According to r2SCAN meta-GGA, trigonal NiCu2Zn3 (No. 164) has a crystallographic density Dx of 8.71 g/cm3, an E_compound − E_competing phases of 11 meV atom⁻¹, a cohesive energy of the solid of 2.96 eV atom⁻¹ and an electronic density of states at the Fermi level N(EF) of 0.33 per eV per atom. According to r2SCAN meta-GGA, Y2HgO4 (P-3m1) has a net magnetic moment μ of 0.00 μB per atom. At the DFT code (PBE-D4) level, Sn-OFF zeolite with 2 Ge atoms shows a H2O binding strength of 60.1 kJ/mol, a CH3CN binding strength of 89.7 kJ/mol, a mass per unit volume of 1.78 g/cm3 and a maximum free sphere diameter Df of 6.0 angstrom. When Pd2Ga (Pnma) is measured, the formation enthalpy is -193 kJ/mol (give or take 0.021, by high-temperature direct synthesis calorimetry). According to r2SCAN meta-GGA, Pd2Ga (Pnma) has an E_form of -0.65 eV atom⁻¹. At the HSE06 hybrid DFT level, monoclinic YGeCl5 (No. 12) shows a computed minimum direct energy gap of 5.16 eV. Experiment gives LaRh (Cmcm) a formation enthalpy of -113 kJ/mol (298 K, high temperature calorimetry). According to r2SCAN+rVV10, orthorhombic LaRh (No. 63) has an E_form of -0.75 eV atom⁻¹. At the r2SCAN+rVV10 level, the (30-31) surface of theta-TaN (P-6m2) shows an E_surf of 3.59 J/m². According to r2SCAN+rVV10, against HSE06's band edges, interstitial H in NaCaSb (F-43m) has a donor energy level below the bottom of the conduction band of 1.04 eV, an interstitial hydrogen acceptor energy EA − EV of 1.16 eV and a depth ΔE of the deepest defect level from the closer of Ec and Ev of 1.04 eV. At the rev-vdW-DF2 level, monoclinic tantalum trisulfide (No. 11) shows an interlayer sliding barrier of 2.40 meV/Å^2 and an interlayer sliding barrier (at the harder gap if there are two) of 2.40 meV/Å^2. According to r2SCAN+rVV10, tetragonal EuScBi (No. 139) has a net magnetic moment μ of 2.69 μB per atom. According to rev-vdW-DF2, monoclinic NbTe3 (No. 11) has a volume per atom of 27.2 Å³ per atom. According to r2SCAN meta-GGA, tetragonal UPt3 (No. 139) has an E_form of -0.81 eV atom⁻¹. At the DFT code (PBEsol) level, Si: silicon with 3 Ag and 1 H added, structure bf282e shows an energy relative to the starting structure of -1.92 eV. According to r2SCAN meta-GGA, orthorhombic HfCu2Si2 (No. 71) has a volume per atom of 14.1 Å³ per atom. At the DFT (PBE) level, monoclinic K2Hf3Se6 (No. 12) shows a volume per atom of 27.4 Å³ per atom. According to r2SCAN meta-GGA, rhombohedral LuSc3N4 (01-18) (No. 166) has a VBM depth below vacuum of 3.52 eV. At the r2SCAN+rVV10 level, tetragonal Cs2YbI2Br2 (114) (No. 139) (remark: perhaps lowered by a distortion) shows an E_surf of 0.39 J/m². According to r2SCAN meta-GGA, simple cubic arsenic has a net magnetic moment μ of 0.00 μB per atom. According to HSE06 hybrid DFT, monoclinic Ge3SiO8 (No. 12) has a computed band gap of 4.44 eV. At the r2SCAN meta-GGA level, LiBe4AlN4 (P-3m1) shows a volume per atom of 7.0 Å³ per atom. At the VASP (r2SCAN) level, +0.5%-strained InP with Be impurities at a density of 2×10¹⁴ cm⁻³ (remark: the next with an even envelope) shows an energy separation to the next level of 22.9 meV. According to r2SCAN+rVV10, monoclinic TlBiF8 (No. 4) has an E_form of -1.98 eV atom⁻¹. At the DFT (PBE) level, cubic Ba2PdPt (No. 225) shows an E_form of -0.60 eV atom⁻¹. At the VASP (PBEsol with hybrid band edges) level, ZnTe, doped with 10^20.2 cm⁻³ Na, grown at 700 °C with anion share 0.1 shows a log₁₀ of the free-hole density nh in cm⁻³ of 15.48, an EA − EV of 0.0447 eV, a log10 of the compensating charge density in cm⁻³ of 18.89 and a chemical potential excess over saturation of 0.284 eV.